DFT results

HSE06 gives monoclinic Cu4SiAs2P6 (space group C2/c, no. 15) a volume of 17 Å³ per atom.
PBE gives tetragonal SmPd5Ge (space group P4/mmm, no. 123) a volume of 18 Å³ per atom.
an optimally tuned hybrid (PBE-based, with a spin-orbit correction) gives orthorhombic CsBeF3 (space group Cmc21, no. 36) a calculated excess of the least direct gap over the band gap, by the optimally tuned hybrid of 0.13 eV.
PBE gives SrZrN2 (space group R-3m) a net moment of 0.0 μB per atom.
r²SCAN+U+rVV10 predicts that triclinic Mo(OH)3·H2O (space group P1, no. 1) has a net moment of 0.0 μB per atom.
r2SCAN predicts that orthorhombic Nb2FeCoB2 (space group Pmc21, no. 26) has a density of 8.01 g/cm³, an energy above competing phases of 141 meV/atom, a cohesive energy of 6.27 eV/atom and a states at Fermi level of 0.40 per eV per atom.
HSE06 predicts that monoclinic rubidium tetrafluoroaurate (space group C2/m, no. 12) has a calculated band gap of 4.9 eV.
r²SCAN+D4 predicts that cubic MoSeI (space group F-43m, no. 216) has a net moment of 0.0 μB per atom.
r²SCAN+U+rVV10 gives trigonal AgMnTiI6 (space group P312, no. 149) (remark: the magnetic order is undecided) a net moment of 0.7 μB per atom.
r²SCAN+D4 gives rhombohedral hexaiododisilane (space group R-3, no. 148) a volume of 42 Å³ per atom. Experimentally, it has a volume of 40.90 Å³/atom (173 K, diffraction).
r2SCAN gives tetragonal V5Ir3 (space group P-4m2, no. 115) a net moment of 0.0 μB per atom.
r²SCAN+rVV10 gives orthorhombic cobalt tellurite (space group Pnma, no. 62) a calculated band gap of 1.4 eV.
AFQMC on the volume (against r²SCAN+rVV10) gives rhombohedral KTlO2 (space group R-3m, no. 166) a correction by AFQMC to the volume of 0.5 %.
PBE gives I (space group P3121) a density of 4.40 g/cm³, an energy above competing phases of 24 meV/atom and a cohesive energy of 1.30 eV/atom. In experiments on I (Cmce), the cohesive energy is 1.107 eV per atom (enthalpy of atomization). In experiments on I (I2 molecular solid, Cmce), the density is 4.93 g/cm³ (298 K).
r²SCAN+rVV10 gives monoclinic TlAgTe (space group P21/m, no. 11) a shear modulus of 8.9 GPa and a Young's modulus of 24.4 GPa.
r2SCAN gives AcPtAl (space group P213) an energy of formation of -1.1 eV per atom.
LDA against the same mixture gives hexagonal ThPtGe (space group P63mc, no. 186) (compare: mixture) an energy in LDA above the mixture of its competing phases of -74 meV per atom.
HSE06 gives cubic Cs2KLuF6 (space group Fm-3m, no. 225) a calculated least direct gap of 8.37 eV, a density of 4.65 g/cm³ and an energy above competing phases of -20 meV/atom.
PBE predicts that monoclinic niobium oxide diiodide (space group C2, no. 5) has a volume of 32 Å³ per atom.
r2SCAN predicts that rhombohedral KRu(SO4)2 (space group R-3, no. 148) (remark: the magnetic order is undecided) has a largest atomic moment of 0.64 μB, a magnetisation of 0.00 T and a lead of parallel spins over the best other order of 0.0 meV per magnetic atom.
r²SCAN+U gives orthorhombic BaSrCo2O5 (space group Pmmm, no. 47) a net moment of 0.0 μB per atom.
r2SCAN gives orthorhombic W3MoB4 (space group Amm2, no. 38) a volume of 10 Å³ per atom.
r²SCAN+D4 predicts that orthorhombic SbSCl7 (space group Fmm2, no. 42) has a net moment of 0.0 μB per atom.
r2SCAN predicts that tetragonal Cs5CoCl4F4 (space group P4/mmm, no. 123) has a density of 4.19 g/cm³, an energy above competing phases of 2 meV/atom and a cohesive energy of 3.58 eV/atom.
PBE predicts that 211 MAX phase vanadium aluminum carbide has a net moment of 0.0 μB per atom.
r²SCAN+U gives cubic Ba2PbCoO6 (space group Fm-3m, no. 225) an energy of formation of -1.9 eV per atom.
PBE predicts that rhombohedral Hf4Os5Ga (space group R-3m, no. 166) has a net moment of 0.0 μB per atom.
HSE06 predicts that hexagonal gallium monoxide (space group P63/mmc, no. 194) has a net moment of 0.0 μB per atom.
r2SCAN gives hexagonal Gd7Pd3 (space group P63mc, no. 186) a density of 8.52 g/cm³, an energy above competing phases of -22 meV/atom, a cohesive energy of 4.58 eV/atom and a states at Fermi level of 0.64 per eV per atom.
HSE06 predicts that trigonal BaHfWO6 (space group P312, no. 149) has a calculated least direct gap of 4.85 eV.
r²SCAN+rVV10 predicts that RbAsF6 (space group Fm-3m) has a net moment of 0.0 μB per atom.
r²SCAN+U gives triclinic Na4Fe5O10 (space group P1, no. 1) a density of 4.18 g/cm³ and an energy above competing phases of 28 meV/atom.